First-principles data

MnFe2Ni9 (Cmmm) (at 6 GPa) was studied in GGA-PBEsol, where its atomic volume equals 10 Å³ per atom.
Na6SbBi (P-6m2) (+2% uniaxial strain along [0001]) was studied in DFT-LDA, where its atomic volume equals 29 Å³ per atom.
ordered Cs0.5K0.5Br (P-3m1) was studied in GGA-PBEsol, where its hole effective mass (harmonic mean over directions) equals 1.394 m0, its Voigt–Reuss–Hill shear modulus equals 6.11 GPa, its VRH Young's modulus equals 15.92 GPa, its second-order elastic constant C11 equals 18.20 GPa and its second-order elastic constant C12 equals 10.57 GPa.
Within HSE06 hybrid DFT, perovskite calcium titanium trioxide (Pnma) is found to have a calculated energy band gap of 3.9 eV. In experiments on it, the band gap is 3.4 eV.
Within PBE+D3(BJ), TaHfSe4 (P2/m) is found to have an atomic volume of 22 Å³ per atom.
CsFe2SiAs (I4mm) was studied in GGA-PBE, where its DOS near E_F (about ±0.2 eV) equals 0.757 states/eV per atom, its spin polarization near E_F equals -64.32 % and its maximum atom-resolved spin moment equals 1.349 Bohr magnetons.
Within GGA-PBEsol, ordered Zn0.5Hg0.5Se0.5Te0.5 (R3m) (-1.5% biaxial strain in the (10-10) plane) is found to have an atomic volume of 28 Å³ per atom.
Within r2SCAN meta-GGA, W2ReS6O3 (Cmmm) is found to have a DOS near E_F (about ±0.4 eV) of 0.327 states/eV per atom.
Mn3PtNi8 (P4/mmm) (+3.6% biaxial strain in the (001) plane) was studied in PET-OMat-S (machine-learned potential), where its strain energy E_s equals 17.70 meV atom⁻¹ and its mean biaxial stress (tension positive) equals 6.182 GPa.
SnTeO5 (Amm2) was studied in PET-OMat-S (machine-learned potential), where its maximum zone-centre vibrational frequency of the computational cell equals 853.0 1/cm.
Within r2SCAN meta-GGA, hcp metallic silver (P63/mmc) (-1.5% biaxial strain in the (11-20) plane) is found to have an atomic volume of 17 Å³ per atom. Experimentally, unstrained Ag (P63/mmc) has a volume of 17.81 Å³/atom (diffraction).
rubidium lanthanum tantalate (P4/mmm) (+2% biaxial strain in the (110) plane) was studied in r2SCAN meta-GGA, where its atomic volume equals 16 Å³ per atom.